CdPb2SSe2 (Immm, #71) by AM05 -> calculated minimum direct band gap 1.052 eV
cubic calcium titanate (Pm-3m, #221), at 1.5 GPa by r2SCANh -> calculated minimum direct band gap 3.683 eV; vs measured: CaTiO3 (orthorhombic perovskite, Pnma) at ambient pressure: smallest direct gap 3.5 eV (Gamma-Gamma, approximate)
ordered W0.5Mo0.5S2 (Cc, #9) by GFN1-xTB (tight binding) (remark: doubtful: it relaxed to a cell whose proportions differ from the given one's by over 8%) -> calculated minimum direct band gap 1.706 eV; vs measured: W0.5Mo0.5S2 (alloy, 2H, P63/mmc): smallest direct gap 1.94 eV (80 K, reflectance spectroscopy)
AlGaPAs (R3m, #160), -1% biaxial strain in the (11-20) plane by HSE06@PBE -> calculated minimum direct band gap 2.111 eV
Pb3ZnS4 (R-3m) by r2SCAN+SOC -> calculated minimum direct band gap 0.516 eV
3R-MoSSe, -2% biaxial strain in the (0001) plane by DFT (LDA) -> calculated minimum direct band gap 1.839 eV
zinc blende ZnTe, -3% uniaxial strain along [110] by PBE0 -> calculated minimum direct band gap 2.515 eV; vs measured: unstrained ZnTe (F-43m): band gap 2.26 eV (298 K)
Tl2TeCl6 (Fm-3m, #225), +1.5% biaxial strain in the (001) plane by HSE06@PBE -> calculated minimum direct band gap 3.357 eV
AlSc2N3 (C2/m, #12) by GLLB-SC -> calculated minimum direct band gap 2.258 eV
layered perovskite Ti3La2Li2O10, at 16 GPa by DFT-HSE06 -> calculated minimum direct band gap 3.516 eV; vs measured: Ti3La2Li2O10 (I4/mmm) at ambient pressure: band gap 3.64 eV (powder)
ordered Si0.5Ge0.5C7 (Imm2, #44), +1.5% biaxial strain in the (100) plane by DFT-PBE -> calculated minimum direct band gap 1.237 eV
zirconium nitride fluoride (ZrNF) (F-43m, #216) by DFT-HSE06 -> calculated minimum direct band gap 5.274 eV
TiSiC2 (P63mc, #186), on the lattice of NbSiC2 by DFT-PBE -> calculated minimum direct band gap 1.184 eV
SnZrSrBaO6 (F-43m, #216), +1.2% biaxial strain in the (001) plane by HSE06@PBE -> calculated minimum direct band gap 5.914 eV
Sb8Se6Te5S, isolated sheet by GLLB-SC -> calculated minimum direct band gap 1.159 eV
TiNaKO3 (C2/c, #15), -1.5% uniaxial strain along [010] by DFT-PBE -> calculated minimum direct band gap 3.751 eV